First-principles data

According to the RPA on the rivals' mixture (on r2SCAN's orbitals), ScHf3N5 in Cm has a RPA energy relative to competing phases of 46 meV per atom.

According to r2SCAN+U, CaCrO3 in Pnma has a mean atomic volume of 10.5 Å³/atom.

At the DFT-r2SCAN level, trirutile MgSb2O6 shows a heat of formation of -1.95 eV per atom. Experiment gives it a formation enthalpy of -1733 kJ/mol (at 298 K, from the Gibbs energy and entropy).

At the DFT-r2SCAN level, RbK2Li3Cu3(PO4)3 in P1 shows a hole self-trapping energy of 1.31 eV and an energy of the self-trapped hole level above the valence band maximum of 2.55 eV.

At the r2SCAN+rVV10 level, Na3BiO4 in #13 shows a mean atomic volume of 12.7 Å³/atom. Experimentally, it has a volume of 13.08 Å³/atom (diffraction).

According to the study of adsorption in BEEF-vdW (on RPBE's structures), a (10-14)-oriented surface of Ti2CO in #166 (slab: large) has a BEEF-vdW ensemble spread of the H* binding energy of 0.20 eV.

At the DFT-HSE06 level, BaY2O4 in #62 shows a theoretical direct band gap of 4.86 eV, a theoretical energy gap including spin-orbit interaction of 4.85 eV, a density of 5.81 g/cm3 and a decomposition energy (negative if stable) of -19 meV per atom.

According to DFT-r2SCAN, a neutral La vacancy in Ca3LaH9 in P-3m1 (La-rich) has an E_form of 5.07 eV.